When PtAg2 (space group No. 71) is calculated with r²SCAN, the calculated density is 13.79 g/cm³, the energy relative to competing phases is 44 meV/atom, the cohesive energy per atom is 3.81 eV/atom and the N(E_F) is 0.28 per eV per atom.
When the (01-11) In2Sb4Se9 surface (space group No. 165) is calculated with r²SCAN+rVV10, the γ_surf is 0.26 J m-2.
When LiZnF3 (space group R3c) is calculated with r²SCAN, harmonic, the RMS displacement of F along one axis at 298 K (r2SCAN) is 0.102 Å.
We ran r²SCAN on CrB-type LaGa (space group Cmcm) and found that its formation energy from the elements is -0.69 eV/atom.
When cubic spinel Zn2GeO4 (space group No. 227) is calculated with r²SCAN, the bulk elastic modulus is 195 GPa. In experiments on Zn2GeO4 (R-3), the bulk modulus is 117.8 GPa (powder, 295 K, synchrotron X-ray diffraction in a diamond anvil cell).
When GdBiTe3 (space group No. 160) is calculated with r²SCAN, the formation energy from the elements is -0.94 eV/atom.
When BaIn2Te4 (space group Cccm) is calculated with r²SCAN+rVV10, the ε(0) is 11.3.
We ran r²SCAN on the (103) Nb5W3 surface (space group No. 123) and found that its γ_surf is 2.82 J m-2.